First-principles data

At the HSE06+D3(BJ) level, TiTeHBr (R3m) shows a mean atomic volume of 17.4 A^3/atom.
At the AM05 level, the barium bismuth niobium oxide Ba₂BiNbO₆ (C2/m, No. 12) (uniaxial strain ε = -0.8% along [001]) shows a calculated band-gap energy of 2.07 eV. When Ba2BiNbO6 (double perovskite, R-3) is measured, the band gap is 2.8 eV (film, 300 K, UV-vis-NIR absorption).
At the HSE06 level, the sodium copper sulfide NaCuS (P6₃/mmc, No. 194) shows a calculated band-gap energy of 1.56 eV.
According to r²SCAN+D3(BJ)-ATM, NbBTe (R3̄m, No. 166) has a near-Fermi-level density of states (DOS, window half-width ≈ 0.2 eV) of 0.182 states/eV per atom.
At the PBEsol+D3 level, the gallium aluminum nitride GaAl₂N₃ (Immm, No. 71) (+1.5% biaxial strain parallel to (010)) shows a calculated band-gap energy of 2.50 eV. When GaAl2N3 (alloy, P63mc) is measured, the band gap is 4.87 eV (film, optical transmittance and reflectance).
At the PBEsol level, stannite SnCdCu₂S₄ (uniaxial strain ε = +1.2% along [001]) (remark: without LO-TO splitting) shows a maximum zone-center phonon frequency (no LO-TO splitting) of 337 cm⁻¹.
According to HSE06, M'-TaLuO₄ has a calculated band-gap energy of 5.74 eV.
At the rVV10 level, HPbSeCl (C2/m, No. 12) shows a mean atomic volume of 25.1 A^3/atom.
At the r2SCAN level, La2ZrTaGe2 (Immm) shows a lowest zone-center optical phonon frequency (negative if imaginary) of 74.76 cm⁻¹.
At the PET-OMat-S (machine-learned potential) level, intermetallic VCo₂ (Immm, No. 71) (constrained to the WCo₂ lattice) shows a lowest zone-center optical phonon frequency (negative if imaginary) of 133.5 cm⁻¹.
According to DD-r²SCANH, ordered Cd₀.₇₅Hg₀.₂₅Se (R3m, No. 160) (constrained to the Cd₃HgS₄ lattice) has a calculated band-gap energy of 1.34 eV.
According to r²SCAN+rVV10, Sc2TiZn (P4/mmm) has a near-Fermi-level density of states (DOS, window half-width ≈ 0.2 eV) of 0.889 states/eV per atom and an avg. Fermi velocity v_F of 2.322 10⁵ m/s.
According to r2SCAN, ordered MgS₀.₂Te₀.₈ (R3m, No. 160) has a lowest zone-center optical phonon frequency (negative if imaginary) of 28.65 cm⁻¹.
According to r2SCAN, TiHf₂CN₂ (Imm2, No. 44) has a mean atomic volume of 11.3 A^3/atom.
According to PBEsol, intermetallic Mg₃In₂ (P3̄m1, No. 164) has a heat of formation of 0.00 eV atom⁻¹.
At the optB88-vdW level, Ga₂InPAs₂ (I4̄m2, No. 119) shows a calculated band-gap energy of 0.24 eV.
According to mBEEF, the barium osmium bismuth oxide Ba₂OsBiO₆ (R3̄, No. 148) (3 GPa) (remark: not the ground state) has a calculated band-gap energy of 0.83 eV.
At the PBEsol level, Ca3PbO5 (P-43m) shows a hole effective mass m_h* harmonically averaged over directions of 1.640 m_e.
At the r2SCAN level, intermetallic Ru₂AuAl₃ (P4/mmm, No. 123) shows a theoretical density of 9.466 g/cc, an average distance from each atom to its closest neighbor of 2.575 Å, a length of lattice vector a of 3.076 Å, a unit-cell parameter c of 8.900 Å and a ⟨d⟩ from the Au site to its 14 NNs of 2.879 Å.
According to r2SCAN, TiCrC2 (R3m) has a lowest zone-center optical phonon frequency (negative if imaginary) of 263.1 cm⁻¹.
According to r2SCAN, B₂NP (Pmc2₁, No. 26) (+2.4% biaxial strain parallel to (001)) has a strain energy E_s of 18.36 meV atom⁻¹ and an average in-plane stress (tensile positive) of 13.76 GPa.
At the HSE06 level, ordered Cs₀.₅Rb₀.₅SnF₃ (Pm, No. 6) (constrained to the CsRbGe₂F₆ lattice) shows a lowest zone-center optical phonon frequency (negative if imaginary) of 34.06 cm⁻¹.
At the PET-MAD-S 1.6 (machine-learned potential) level, the zirconium zinc carbide Zr₃ZnC (Pm3̄m, No. 221) shows a compression modulus of 141 GPa.
At the r2SCAN level, the vanadium boride V₂B₃ (Cmcm, No. 63) (uniaxial strain ε = +3% along [100]) shows a length of lattice vector a of 3.113 Å, a lattice constant b of 18.25 Å, a unit-cell parameter c of 2.954 Å, a theoretical density of 5.317 g/cc, an average distance from each atom to its closest neighbor of 1.942 Å and a shortest V–neighbor distance in the first coordination shell of 2.220 Å. In experiments on V2B3 (Cmcm), a = 3.06, b = 18.429, c = 2.984 Å (diffraction, on the paper's own axes).
According to PET-MAD-S 1.6 (machine-learned potential), LaCdZnAl2 (I-4m2) has a C44 of 46.82 GPa, a VRH Poisson's ratio of 0.298, a longitudinal acoustic velocity (polycrystalline average) of 4.644 km s⁻¹, a polycrystalline transverse sound velocity of 2.490 km s⁻¹ and a Debye temperature from elastic constants of 298.6 K.
At the LAK level, Ta₃CN₂ (Amm2, No. 38) (remark: doubtful: it includes the strain energy of another functional's geometry) shows a heat of formation of -0.97 eV atom⁻¹.
According to LDA, ordered Mg₀.₂₅Hg₀.₇₅Se₀.₂₅Te₀.₇₅ (R3m, No. 160) has a heat of formation of -0.33 eV atom⁻¹.
According to LDA, intermetallic FeNi₄ (Immm, No. 71) (remark: doubtful: it includes the strain energy of another functional's geometry) has a heat of formation of 0.00 eV atom⁻¹.
At the r2SCAN level, the potassium tin hydride KSnH (Ama2, No. 40) (-1% biaxial strain parallel to (001)) shows a mean atomic volume of 27.4 A^3/atom.
According to r2SCAN, the tungsten hafnium silicide WHfSi₂ (Imm2, No. 44) has a theoretical density of 10.76 g/cc, an average distance from each atom to its closest neighbor of 2.580 Å, a length of lattice vector a of 3.241 Å, a lattice constant b of 7.813 Å, a unit-cell parameter c of 5.099 Å and a ⟨d⟩ from the Hf site to its 12 NNs of 2.889 Å.
At the rVV10 level, the barium zirconium oxide BaZrO₃ (I4/mcm, No. 140) (+1.5% biaxial strain parallel to (001)) (remark: doubtful) shows a mean atomic volume of 15.6 A^3/atom. In experiments on unstrained BaZrO3 (Pm-3m), the volume is 14.73 Å³/atom (diffraction).
At the DSH level, AcCsSeTe (R3m, No. 160) (-2.4% axial strain along [0001] at fixed cross-section) shows a calculated lowest direct bandgap of 3.704 eV.